Calculated properties

Crystal  Space group  Method  Remark  Result  lab value
trogtalite (cobalt diselenide)  -  r2SCAN  -  local spin moment on Co 1.11 Bohr magnetons  -
CeCoIn5  #123  r2SCAN  -  local spin moment on Co 1.08 Bohr magnetons  -
CoFe2O4  Imma  PBE+D3  D3 may have made this false  local spin moment on Co 2.36 Bohr magnetons; local spin moment on Fe 3.47 Bohr magnetons  -
cubic cobalt monoxide  #225  r²SCAN0  -  local spin moment on Co 2.64 Bohr magnetons  ordered moment 3.8 μB (rock salt, for Co)
Heusler Co2FeGe  Fm-3m  BEEF-vdW  -  local spin moment on Co 1.47 Bohr magnetons; local spin moment on Fe 2.96 Bohr magnetons  ordered moment 2.56 μB (for Fe, 5 K, powder neutron diffraction)
B2 cobalt aluminide  -  r2SCAN  -  local spin moment on Co 0.17 Bohr magnetons  -
Na7Co2O6  C2/c  r²SCAN+D3  -  local spin moment on Co 2.48 Bohr magnetons; local spin moment on O 0.26 Bohr magnetons  -
CoP  Pnma  r2SCAN  -  local spin moment on Co 0.31 Bohr magnetons  -